UVN2 (Pnma): calculated and measured properties

Volume: calculated: r2SCAN 11.52 Å³/atom; PBE 11.48 Å³/atom | measured: 11.57 Å³/atom (diffraction)